Task: estimate the PET-OMat-S (machine-learned potential) result for ordered W0.5Mo0.5O3 (P4/mmm, no. 123).
Answer: VRH shear modulus G 127.3 GPa, Young's modulus (Voigt–Reuss–Hill average) 316.8 GPa, elastic stiffness c11 561.9 GPa, elastic stiffness c12 29.42 GPa, elastic stiffness c13 28.07 GPa and elastic stiffness c33 561.4 GPa

Task: estimate the DFT (LDA) result for stannite copper manganese tin sulfide (I-42m, no. 121).
Answer: volume per atom 19 Å³ per atom

Task: estimate the DFT-PBE result for ordered Hf0.5Zr0.5S2 (Pmmn, no. 59).
Answer: density ρ 5.332 g/cm3, mean nearest-neighbor separation 2.544 Å, cell length a 4.396 Å, length of lattice vector b 4.399 Å, lattice constant c 12.81 Å and mean S-site bond distance (CN = 2) 2.545 Å

Q: What does DFT-PBEsol give for TiMo6 (Fmmm) (-2.4% biaxial strain in the (010) plane)?
A: The volume per atom is 15 Å³ per atom.

Task: estimate the DFT-PBEsol result for InGa2N3 (P3m1, no. 156).
Answer: hole eff. mass (directional harmonic avg.) 0.208 mₑ

Q: What does DFT-PBEsol give for B2 iron monoaluminide (under biaxial strain of +2% in the (001) plane, other dimensions fixed)?
A: The average DOS within approximately ±0.2 eV of the Fermi level is 1.187 states/eV per atom, the average Fermi velocity is 2.830 10⁵ m/s, the spin polarization P close to the Fermi level is -78.25 % and the largest atomic spin magnetic moment is 0.807 Bohr magnetons.
Experiment gives unstrained FeAl (Pm-3m) an ordered moment of 0 μB (for Fe).

Q: What does DFT-PBE give for Ba2TiMnO6 (P4/mmm, no. 123) (remark: not the ground state; doubtful: it includes the strain energy of another functional's geometry)?
A: The ΔHf is -2.6 eV/atom.

Q: What does SevenNet-l3i5+D3(BJ) (machine-learned potential) give for In3AlP4 (P3m1)?
A: The elastic stiffness c44 is 28.13 GPa.

Q: What does PET-MAD-S 1.6 (machine-learned potential) give for HfP2S6 (Fdd2, no. 43)?
A: The ΔHf is -0.8 eV/atom.

Task: estimate the PET-OMat-S (machine-learned potential) result for 2H-Si0.5Ge0.5.
Answer: volume per atom 22 Å³ per atom

Task: estimate the GFN1-xTB (tight binding) result for an ultrathin sheet of tungsten diselenide (isotropic in-plane strain of +2%).
Answer: energy relative to the unstrained structure 9.292 meV atom⁻¹ and mean normal membrane stress (tension positive) 2.287 N/m

Task: estimate the MACE-MPA-0 (machine-learned potential) result for MgScGaO4 (Imma, no. 74).
Answer: lowest zone-centre optic mode frequency (negative when imaginary) 112.2 1/cm

Q: What does PET-MAD-S 1.6 (machine-learned potential) give for PtNiAlAs (Pmn21, no. 31) (under biaxial strain of +1.5% in the (001) plane, other dimensions fixed)?
A: The energy relative to the unstrained structure is 6.232 meV atom⁻¹ and the mean in-plane stress (negative in compression) is 4.343 GPa.

Q: What does DFT-PBE give for HfZr2O6 (C2) (-2.4% uniaxial strain along [100])?
A: The electron effective mass m* is 0.64 mₑ.

Q: What does DFT (LDA) give for ordered Ge0.25Si0.75O2 (P3, no. 143) (-0.8% strain applied along the [0001] axis)?
A: The hole eff. mass (directional harmonic avg.) is 1.777 mₑ.

Q: What does DFT-HSE06 give for B20 RuGe (+2% equibiaxial strain in (111)) (remark: doubtful: the step to a band edge, which was taken from another method's bands, may not hold here)?
A: The calculated Eg^dir is 0.647 eV.
Measurements on unstrained RuGe (B20 cubic, P213) find a band gap of 0.15 eV (ceramic, electrical resistivity).

Q: What does DFT-PBE give for ordered ZnS0.25Se0.375Te0.375 (Pm, no. 6) (under biaxial strain of -4.5% in the (001) plane, other dimensions fixed)?
A: The electron effective mass m* is 0.12 mₑ.

Task: estimate the DFT-PBE result for InAuS3 (C2/c, no. 15) (-2.4% equibiaxial strain in (100)).
Answer: distance from In to its farthest first-shell neighbor 2.969 Å and perpendicular strain ε⊥ along the (100) normal 2.159 %

Task: estimate the DFT-PBEsol result for an ultrathin sheet of cobalt chloride (uniaxial strain εxx = -1.5%, x ∥ shortest lattice vector).
Answer: lowest zone-centre optic mode frequency (negative when imaginary) 155.9 1/cm

Task: estimate the DFT (LDA) result for CoNiGeSi (Pmc21) (-4.5% uniaxial strain along [100], other dimensions held).
Answer: average DOS within approximately ±0.2 eV of the Fermi level 0.336 states/eV per atom, energy relative to the unstrained structure 17.02 meV atom⁻¹ and stress along the uniaxial loading direction (positive for tension) -10.33 GPa

Q: What does DFT (LDA) give for ordered Ge0.5Si0.5SSe (P1, no. 1) (P1-ordered, unlike-pair fraction 58%) (remark: doubtful)?
A: The hole eff. mass (directional harmonic avg.) is 1.112 mₑ.

Q: What does GFN1-xTB (tight binding) give for ordered Sn0.375Si0.625 (P3m1, no. 156)?
A: The K0 is 66 GPa.

Task: estimate the CHGNet 0.3.0 (machine-learned potential) result for osbornite (titanium nitride).
Answer: K0 252 GPa
As measured, it has a bulk modulus of 292 GPa.

Q: What does HSEsol give for an ultrathin sheet of ordered In0.5Ga0.5S0.5Se0.5?
A: The VBM depth below vacuum is 6.6 eV.

Q: What does DFT-PBE give for an ultrathin sheet of ordered In0.75Ga0.25Se0.75S0.25 (isotropic in-plane strain of +2.4%)?
A: The energy relative to the unstrained structure is 7.294 meV atom⁻¹ and the mean normal membrane stress (tension positive) is 1.533 N/m.

Task: estimate the DFT-PBEsol result for Ba3SrTa2O9 (P-3m1, no. 164) (remark: doubtful).
Answer: hole eff. mass (directional harmonic avg.) 1.618 mₑ

Q: What does HSE06@PBE give for arsenic trisulfide (C2/m, no. 12)?
A: The calculated Eg is 1.3 eV.
Measurements on As2S3 (phase not stated) find a band gap of 2.5 eV (single crystal, indirect, optical absorption).

Q: What does mBJ give for InAlSb2 (P-4m2) (+0.5% uniaxial strain along [100])?
A: The calculated Eg is 1.2 eV.

Task: estimate the DFT-r2SCAN result for InLiO (P4/mmm) (-1.6% biaxial strain in the (110) plane).
Answer: average DOS within approximately ±0.2 eV of the Fermi level 0.119 states/eV per atom

Q: What does PBEsol+D3 give for In2AlNSb2 (I-4m2, no. 119) (-2% equibiaxial strain in (001))?
A: The average DOS within approximately ±0.2 eV of the Fermi level is 0.333 states/eV per atom.

Q: What does DFT-PBE give for PtNi4 (R-3m) (+1% biaxial strain in the (0001) plane)?
A: The volume per atom is 12 Å³ per atom.

Task: estimate the DFT-PBEsol result for Mg4VN4 (P-43m, no. 215).
Answer: magnetic moment 0.1 Bohr magnetons per atom